First-principles data

GGA-PBEsol run on AlB2-type HfB2 (P6/mmm), under +1.6% of biaxial strain in the (0001) plane finished: unit-cell parameter a = 3.176 angstrom, c-axis lattice parameter = 3.422 angstrom; vs observed: unstrained HfB2 (P6/mmm): a = 3.142, c = 3.476 Å
LDA run on CuO (P42/mmc), N dopant on an O site (N_O), 1 in 16 finished: unit-cell parameter a = 2.856 angstrom, c-axis lattice parameter = 5.050 angstrom, avg. dopant–NN distance (4 neighbors) = 1.871 angstrom, per-atom volume change ΔV/V0 = -0.303 %
GGA-PBEsol run on tetragonal LiBO2, Co dopant on a B site (Co_B), 1 in 8 finished: unit-cell parameter a = 4.216 angstrom, c-axis lattice parameter = 6.847 angstrom, avg. dopant–NN distance (4 neighbors) = 1.813 angstrom, per-atom volume change ΔV/V0 = 6.050 %
GGA-PBEsol run on Cu3NbSe2S2 (Cmm2) finished: unit-cell parameter a = 7.650 angstrom, lattice parameter b = 7.909 angstrom, c-axis lattice parameter = 5.496 angstrom
r2SCAN+D3(BJ) run on Al4TeSeS2 (P3m1) finished: unit-cell parameter a = 3.738 angstrom, c-axis lattice parameter = 16.35 angstrom
r²SCAN run on Mg2ZnO3 (P-3m1), Cu dopant on a Zn site (Cu_Zn), 1 in 6 finished: unit-cell parameter a = 3.482 angstrom, c-axis lattice parameter = 12.65 angstrom, avg. dopant–NN distance (5 neighbors) = 2.051 angstrom, per-atom volume change ΔV/V0 = -0.134 %
GGA-PBE run on Ge4H, 2D sheet finished: unit-cell parameter a = 4.061 angstrom, z_max − z_min of the atomic positions = 13.90 angstrom
PBE+D3(BJ) run on W3MoS7Se (P3m1) finished: unit-cell parameter a = 3.168 angstrom, c-axis lattice parameter = 24.39 angstrom
r²SCAN run on ThFe2 (Fd-3m) finished: unit-cell parameter a = 7.479 angstrom
GGA-PBE run on InAl3PAs3 (Cm), Sb dopant on an As site (Sb_As) (site 6 of 6), 1 in 18 finished: unit-cell parameter a = 7.108 angstrom, lattice parameter b = 4.104 angstrom, c-axis lattice parameter = 26.95 angstrom, avg. dopant–NN distance (4 neighbors) = 2.644 angstrom, per-atom volume change ΔV/V0 = 1.066 %
r²SCAN run on CdHgTe2 (P-4m2), Bi dopant on a Cd site (Bi_Cd), 1 in 8 finished: unit-cell parameter a = 4.685 angstrom, c-axis lattice parameter = 6.633 angstrom, avg. dopant–NN distance (4 neighbors) = 3.048 angstrom, per-atom volume change ΔV/V0 = 2.721 %
GGA-PBE run on Mn2AlAs (P21) finished: unit-cell parameter a = 4.712 angstrom, lattice parameter b = 4.729 angstrom, c-axis lattice parameter = 4.811 angstrom, density ρ = 6.571 g/cc, mean nearest-neighbor separation = 2.398 angstrom, lattice angle β of the conventional cell = 93.13 degrees
GGA-PBEsol run on PbSiC2 (P-4m2), Sb dopant on a Pb site (Sb_Pb), 1 in 8 finished: unit-cell parameter a = 3.350 angstrom, c-axis lattice parameter = 4.861 angstrom, avg. dopant–NN distance (4 neighbors) = 2.137 angstrom, per-atom volume change ΔV/V0 = -0.561 %
r²SCAN run on InTe-II finished: unit-cell parameter a = 6.232 angstrom; vs observed: a = 6.16 Å (NaCl type, made at high pressure and temperature)
GGA-PBEsol run on LaYAl2O6 (R32), Hf dopant on an Y site (Hf_Y), 1 in 4 finished: unit-cell parameter a = 5.292 angstrom, c-axis lattice parameter = 12.88 angstrom, avg. dopant–NN distance (3 neighbors) = 2.144 angstrom, per-atom volume change ΔV/V0 = -0.478 %
GGA-PBEsol run on NiPt (P-6m2) finished: unit-cell parameter a = 2.685 angstrom, c-axis lattice parameter = 4.183 angstrom, density ρ = 16.14 g/cc, mean nearest-neighbor separation = 2.603 angstrom, minimum atomic pair distance r_min = 2.603 angstrom
PBE+D3(BJ) run on TiSnS3Se (P3m1), Zr dopant on a Sn site (Zr_Sn), 1 in 4 finished: unit-cell parameter a = 3.552 angstrom, c-axis lattice parameter = 11.57 angstrom, avg. dopant–NN distance (6 neighbors) = 2.555 angstrom, per-atom volume change ΔV/V0 = -0.048 %
GGA-PBEsol run on NbW2Mo2 (Fmmm) finished: unit-cell parameter a = 3.161 angstrom, lattice parameter b = 4.475 angstrom, c-axis lattice parameter = 22.43 angstrom, density ρ = 13.65 g/cc, mean nearest-neighbor separation = 2.713 angstrom, minimum atomic pair distance r_min = 2.702 angstrom
r²SCAN run on Ta2Nb2AsP3 (C2), Si substituting for P (next to 4 Nb and 2 Ta), 8.33% Si finished: unit-cell parameter a = 4.765 angstrom, lattice parameter b = 11.48 angstrom, c-axis lattice parameter = 4.765 angstrom, avg. dopant–NN distance (6 neighbors) = 2.597 angstrom, per-atom volume change ΔV/V0 = 0.357 %
GGA-PBE run on TaNbO5 (Pmm2) finished: unit-cell parameter a = 3.856 angstrom, lattice parameter b = 13.06 angstrom, c-axis lattice parameter = 3.951 angstrom
GGA-PBE run on Pd2Pt2GeSi3 (Pm) finished: unit-cell parameter a = 5.689 angstrom, lattice parameter b = 3.589 angstrom, c-axis lattice parameter = 6.118 angstrom
GGA-PBE run on In4GaAs2Bi3 (I-4m2) finished: unit-cell parameter a = 4.580 angstrom, c-axis lattice parameter = 32.72 angstrom, density ρ = 6.317 g/cc, mean nearest-neighbor separation = 2.788 angstrom, minimum atomic pair distance r_min = 2.614 angstrom
r²SCAN run on quaternary Heusler VFeCoAl finished: unit-cell parameter a = 5.693 angstrom
GGA-PBEsol run on TiSi2O6 (C222) finished: unit-cell parameter a = 5.154 angstrom, lattice parameter b = 9.428 angstrom, c-axis lattice parameter = 5.822 angstrom